Computed values

We ran r2SCAN on sodium lithium aluminum hydride (NaLi2AlH6) in P21 and found that its average volume per atom is 9.1 A^3/atom.
We ran r2SCANh on Li3NbS4 in I-42m and found that its average volume per atom is 21.7 A^3/atom.
We ran PBE on SrTcO3 in Pnma and found that its average volume per atom is 12.6 A^3/atom.
We ran r2SCAN on Mn3 O8 Si1 in Cmmm and found that its average volume per atom is 8.8 A^3/atom.
We ran r2SCAN on EuYF5 in P4/nbm and found that its average volume per atom is 13.1 A^3/atom.
Experimentally, TlI (Pm-3m) has a volume of 36.99 Å³/atom (diffraction). When thallium iodide (TlI) in I4/m is calculated with r2SCAN, the average volume per atom is 55.4 A^3/atom.
We ran r2SCAN on zinc beryllium oxide (ZnBe3O4) in Pmn21 and found that its average volume per atom is 7.9 A^3/atom.
We ran r2SCAN+rVV10 on F7 Ga1 Te1 in P1 and found that its average volume per atom is 13.0 A^3/atom.
We ran r2SCAN on Li2TcO3 in C2/c and found that its average volume per atom is 8.9 A^3/atom.
As measured, LiFe2F6 (P42nm) has a volume of 11.34 Å³/atom (diffraction). When lithium iron fluoride (LiFe2F6) in C2 is calculated with r2SCAN+U, the average volume per atom is 11.0 A^3/atom.
When sodium lanthanum bismuth oxide (Na2LaBiO4) in C2 is calculated with r2SCAN+rVV10, the average volume per atom is 15.2 A^3/atom.
We ran PBEsol on lithium silver manganese oxide (LiAgMn2O5) in C2/m and found that its average volume per atom is 11.6 A^3/atom.
When Dy1 H1 O1 in I4/mmm is calculated with r2SCAN, the average volume per atom is 13.7 A^3/atom.
We ran r2SCAN+U on strontium titanium rhenium oxide (Sr2TiReO6) in Fm-3m and found that its average volume per atom is 12.3 A^3/atom.
We ran r2SCAN+U on Bi2ZnTiO6 in I4mm and found that its average volume per atom is 13.3 A^3/atom.
When yttrium copper germanide (Y4Cu3Ge5) in P-6m2 is calculated with r2SCAN, the average volume per atom is 19.7 A^3/atom.